DFT results

compound  symmetry  system  functional  result  experiment
alpha-Ga2O3  R-3c  (0001) surface, 9.0 Å film  MACE-MPA-0+D3(BJ) (machine-learned potential)  surface energy 1.36 J/m²  -
orthorhombic Ti6TaNbSi8  Cmmm  -  revTPSS  density of states within about 0.4 eV of the Fermi level 0.573 states/eV per atom  -
2H-LiNbS2  P63/mmc  -  MACE-MPA-0 (machine-learned potential)  volume 16.0 Å³ per atom  volume = 15.49 Å³/atom (diffraction)
monoclinic Mg5CdO6  C2/m  neutral O monovacancy (next to 2 Cd and 4 Mg), 24-atom cell  DFT-PBEsol  mean outward shift of the defect site's first shell of neighbours -0.026 Å; largest shift of a host atom 0.288 Å  -
yttrium monofluoride (YF)  -  two-dimensional crystal  DFT-PBEsol  work function 3.08 eV  -
trigonal AlGa7As4Sb4  P3m1  -  DFT (LDA)  formation energy -0.20 eV per atom  -
monoclinic indium monoselenide  C2/m  two-dimensional crystal, 3 layers  PBE+D3(BJ)  mean distance to the nearest neighbour 2.690 Å; height between the outermost atoms 12.18 Å; mean spacing of the layers 4.462 Å  -
(010) orthorhombic dinickel germanide surface  -  7.6 Å film  DFT (LDA)  work function 5.09 eV  -